DFT results

- Li2CaRu3P3 in P4/nmm: DFT (r2SCAN) enthalpy of formation -0.86 eV per atom
- Bi4Te3Se3 in R-3m: r²SCAN+rVV10 average volume per atom 35.0 A^3/atom
- Rb2Pb(CO3)2 in R-3m: DFT (r2SCAN) shear elastic modulus 16 GPa, E 43 GPa
- C4H2S4 in P1: hybrid DFT (HSE06) calculated band gap 1.19 eV
- L12 LaPd3: DFT (PBE) net magnetization 0.00 Bohr magnetons per atom
- Li2PtS3 in P-31m: r²SCAN+rVV10 net magnetization 0.00 Bohr magnetons per atom
- YNi2Ga2 in I4/mmm: DFT (r2SCAN) ρ 7.12 g/cm³, formation energy with respect to competing phases 39 meV atom⁻¹, cohesive energy of the solid 4.41 eV per atom, density of states at the Fermi level 0.55 per eV per atom
- Ba2CoNbO6 in P4/mbm: r²SCAN+U average volume per atom 13.5 A^3/atom
- RbPbLu4Te4 in P-3m1: DFT (r2SCAN) ρ 7.90 g/cm³, formation energy with respect to competing phases 109 meV atom⁻¹, cohesive energy of the solid 4.19 eV per atom, density of states at the Fermi level 0.46 per eV per atom
- CaNiMn2O6 in Cmmm: r²SCAN+U ρ 4.97 g/cm³
- B20 CoGe: DFT (r2SCAN) centroid of the occupied cobalt d states -1.83 eV
- Fe4O5 in Cmcm: r²SCAN+U average volume per atom 10.1 A^3/atom [experiment: volume 9.94 Å³/atom (diffraction)]